First-principles data

triclinic As3 Ba4 I3 Ra2 in P-1, triclinic was studied in hybrid DFT (HSE06), where its mean atomic volume equals 43.5 A^3/atom.
stannite-type copper zinc tin sulfide was studied in DFT (LDA), where its mean atomic volume equals 18.9 A^3/atom. When Cu2ZnSnS4 (I-4) is measured, the volume is 20.02 Å³/atom (293 K, diffraction).
cubic germanium oxide (GeO2) in Pa-3, cubic was studied in DFT-PBEsol, where its mean atomic volume equals 8.7 A^3/atom. Experiment gives GeO2 (P42/mnm) a volume of 9.22 Å³/atom (diffraction).
Within DFT-PBEsol, orthorhombic Hf1 N4 V2 W1 in Pmm2, orthorhombic is found to have a mean atomic volume of 9.6 A^3/atom.
Within DFT-PBEsol, rhombohedral C2 Si1 Ti1 in R3m, rhombohedral (at 3 gigapascals) is found to have a mean atomic volume of 11.4 A^3/atom.
tetragonal Al1 Si1 Ta4 in I422, tetragonal was studied in hybrid DFT (HSE06), where its mean atomic volume equals 16.5 A^3/atom.
rhombohedral As1 Cd1 Ga1 S1 in R3m, rhombohedral was studied in DFT-PBEsol, where its mean atomic volume equals 23.6 A^3/atom.
Ga5AlN4Sb2 in P3m1 was studied in BEEF-vdW, where its mean atomic volume equals 17.4 A^3/atom.
Within DFT (r2SCAN), La6As3PSe2 in C2 is found to have a mean atomic volume of 29.0 A^3/atom.
Ba2LaO3F in P4/nmm was studied in DFT-PBEsol, where its mean atomic volume equals 20.1 A^3/atom.
tetragonal Au3 Hf2 Pd1 in P4mm, tetragonal was studied in DFT-PBEsol, where its mean atomic volume equals 17.6 A^3/atom.
orthorhombic Cu1 Pt2 W1 in Pmmm, orthorhombic was studied in r²SCAN+D3(BJ)-ATM, where its mean atomic volume equals 14.3 A^3/atom.
Within DFT-PBEsol, monoclinic Si2 W1 Zr1 in P21/m, monoclinic is found to have a mean atomic volume of 15.6 A^3/atom.
Within r²SCAN+D3(BJ), tetragonal Cu2 La1 Zn2 in I4/mmm, tetragonal is found to have a mean atomic volume of 17.7 A^3/atom.
Within r²SCAN+D4, BaSiP2O8 in C2/m (at 6 GPa) is found to have a mean atomic volume of 11.5 A^3/atom.
monoclinic Ba3 Cd1 Rh6 Zn2 in C2/m, monoclinic was studied in hybrid DFT (HSE06), where its mean atomic volume equals 24.2 A^3/atom.
orthorhombic indium (In) in Cmcm, orthorhombic was studied in PET-OMAD-S (machine-learned potential) (remark: doubtful: it relaxed to a cell whose proportions differ from the given one's by over 8%), where its mean atomic volume equals 25.7 A^3/atom. In the lab, In (I4/mmm) shows a volume of 26.14 Å³/atom (diffraction).
Within hybrid DFT (HSE06), YHf2N3 in P-3m1 (+2% uniaxial strain along [0001]) is found to have a mean atomic volume of 12.5 A^3/atom.
tetragonal Al1 Co1 Pt1 Ti1 in I-4m2, tetragonal was studied in DFT-PBEsol, where its mean atomic volume equals 13.4 A^3/atom.
Within DFT-PBEsol, Sc2Ge2S7 in C2/m is found to have a mean atomic volume of 22.6 A^3/atom.
tetragonal Ag1 In2 Sc3 in P4/mmm, tetragonal was studied in DFT (r2SCAN), where its mean atomic volume equals 21.6 A^3/atom.
Within hybrid DFT (HSE06), tetragonal Ni1 Ru2 Y3 in P4/mmm, tetragonal ((110)-plane biaxial strain: +1%) is found to have a mean atomic volume of 19.6 A^3/atom.
trigonal Ta1 W5 in P-3m1, trigonal was studied in LAK, where its mean atomic volume equals 16.8 A^3/atom.
Within vdW-DF-cx, tetragonal As2 Ga3 P1 in I-4m2, tetragonal ((001)-plane biaxial strain: +1.2%) is found to have a mean atomic volume of 22.9 A^3/atom.
CsCl-type RhIn in Pm-3m, cubic was studied in SCAN, where its mean atomic volume equals 16.4 A^3/atom. As measured, it has a volume of 16.32 Å³/atom (diffraction).
Within r²SCAN+D3(BJ), hexagonal Mg1 Rh5 in P-62m, hexagonal is found to have a mean atomic volume of 13.9 A^3/atom.
VIr3 in Pm-3m was studied in DFT-PBEsol, where its mean atomic volume equals 13.7 A^3/atom. Experimentally, VIr3 (Pm-3m) has a volume of 13.83 Å³/atom (diffraction).
monoclinic Bi1 Hg1 O1 Se1 in C2, monoclinic was studied in DFT (r2SCAN), where its mean atomic volume equals 22.7 A^3/atom.
rhombohedral cesium iodate (CsIO3) in R3m, rhombohedral was studied in SCAN+rVV10, where its mean atomic volume equals 19.5 A^3/atom. Measurements on it find a volume of 20.37 Å³/atom (296 K, diffraction).
cubic Co1 Cr1 Si1 V1 in F-43m, cubic was studied in DFT-PBEsol, where its mean atomic volume equals 11.1 A^3/atom.
Within DFT (r2SCAN), MnFe2In3 in Cmmm is found to have a mean atomic volume of 17.1 A^3/atom.
Within PET-OMat-S (machine-learned potential), monoclinic Ca1 Na2 S1 Sn1 Te3 in Cm, monoclinic is found to have a mean atomic volume of 38.2 A^3/atom.